compound; space group; case; method; remark; result; experiment
Ti3Zn2In; P4/mmm, tetragonal; -; HSE06 hybrid DFT; -; density of states within about 0.2 eV of the Fermi level 0.764 states/eV per atom; -
L12 Ni3Co; -; under biaxial strain of +2.4% in the (001) plane, other dimensions fixed; r2SCAN+rVV10; doubtful: the cells may be in different spin or electronic states, so their differences needn't come from the stated change; "density of states within about 0.2 eV of the Fermi level 1.139 states/eV per atom; mean Fermi velocity 2.759 10⁵ m/s; spin polarisation near the Fermi level -76.10 %; largest spin moment on one atom 2.077 μB; energy relative to the unstrained cell 15.04 meV/atom; mean in-plane stress, positive in tension 8.329 GPa"; unstrained Ni3Co (alloy, Fm-3m): ordered moment 1.9 μB (for Co, neutron diffuse scattering)
Rh2Sb; Fm-3m, cubic; -; GGA-PBEsol; -; "density of states within about 0.2 eV of the Fermi level 0.407 states/eV per atom; mean Fermi velocity 7.221 10⁵ m/s"; -
Hf2NbAlC4; Pmmm; on the lattice of Hf2ZrAlC4; optPBE-vdW; -; density of states within about 0.2 eV of the Fermi level 0.152 states/eV per atom; -
HfPt; Pmma, orthorhombic; -; DFT-LDA; -; "density of states within about 0.2 eV of the Fermi level 0.773 states/eV per atom; mean Fermi velocity 4.337 10⁵ m/s"; -
SrY2P; R-3m, rhombohedral; at the lattice parameters of CaY2P; DFT-LDA; -; "density of states within about 0.2 eV of the Fermi level 1.042 states/eV per atom; mean Fermi velocity 2.244 10⁵ m/s"; -
In5PBi2Sb2; C2/m, monoclinic; -; GGA-PBEsol; -; density of states within about 0.2 eV of the Fermi level 0.424 states/eV per atom; -
CaLaZn; I4mm, tetragonal; -; GGA-PBEsol; -; "density of states within about 0.2 eV of the Fermi level 0.816 states/eV per atom; mean Fermi velocity 2.928 10⁵ m/s; shear modulus (Hill average) 21.29 GPa; Young's modulus (Hill average) 52.42 GPa; elastic constant C11 57.87 GPa; elastic constant C12 16.58 GPa"; -